- FeRh₄ (I4/m): SOGGA (remark: not the ground state) DOS within ~0.4 eV of EF 1.251 states/eV per atom, electron spin polarization in an energy window around EF 6.03 %, maximum local spin moment 2.706 μB
- Yb₂AgPtSb₂ (P4̄m2): DFT (PBEsol) (remark: doubtful) DOS within ~0.4 eV of EF 5.448 states/eV per atom
- rock-salt SnAs (Fm-3m): OFR2 DOS within ~0.4 eV of EF 0.361 states/eV per atom
- Co₂B (dicobalt boride) (I4/mcm): AM05 DOS within ~0.4 eV of EF 1.094 states/eV per atom, electron spin polarization in an energy window around EF -46.74 %, maximum local spin moment 0.887 μB; vs experiment: ordered moment 0.8 μB (tetragonal CuAl2-type, for Co)
- VAu₅ (P2/m): vdW-DF-cx DOS within ~0.4 eV of EF 0.694 states/eV per atom, maximum local spin moment 2.314 μB
- Ti₄SnGeAs₂Te₄ (I4̄2m), at 3 GPa: rVV10 DOS within ~0.4 eV of EF 0.600 states/eV per atom
- Mn₆SSe₂Te₃ (Pm), lattice fixed to that of Mg₆SSe₂Te₃: BEEF-vdW DOS within ~0.4 eV of EF 0.471 states/eV per atom, electron spin polarization in an energy window around EF -75.45 %, maximum local spin moment 4.417 μB
- Pt₂CuGa (Fmmm): vdW-DF3-opt2 DOS within ~0.4 eV of EF 0.252 states/eV per atom
- MgCd₂Pd₃Zn₂ (Immm): rev-vdW-DF2 DOS within ~0.4 eV of EF 0.276 states/eV per atom
- BaCdCu2Zn (F222): r2SCAN meta-GGA DOS within ~0.4 eV of EF 0.514 states/eV per atom
- AuAg₂Zn (C2/m): HSE12s DOS within ~0.4 eV of EF 0.248 states/eV per atom
- Ti₃AuN₂ (P6₃/mmc): MS2 DOS within ~0.4 eV of EF 0.547 states/eV per atom
- Au3Sn6BiSb2 (C2/m), +0.75% uniaxial strain along [001]: HISS DOS within ~0.4 eV of EF 0.376 states/eV per atom, strain energy 0.261 meV atom⁻¹, σ (uniaxial, tension positive) 0.320 GPa
- L12 TiPd₃: vdW-DF2 DOS within ~0.4 eV of EF 1.181 states/eV per atom
- Mn₄Rh₄BiSb₃ (P4̄3m): HSE06 hybrid DFT DOS within ~0.4 eV of EF 0.507 states/eV per atom, electron spin polarization in an energy window around EF -1.94 %, maximum local spin moment 4.362 μB
- Ta₃NbMo₃Pt (Pmmm): DFT-LDA DOS within ~0.4 eV of EF 0.666 states/eV per atom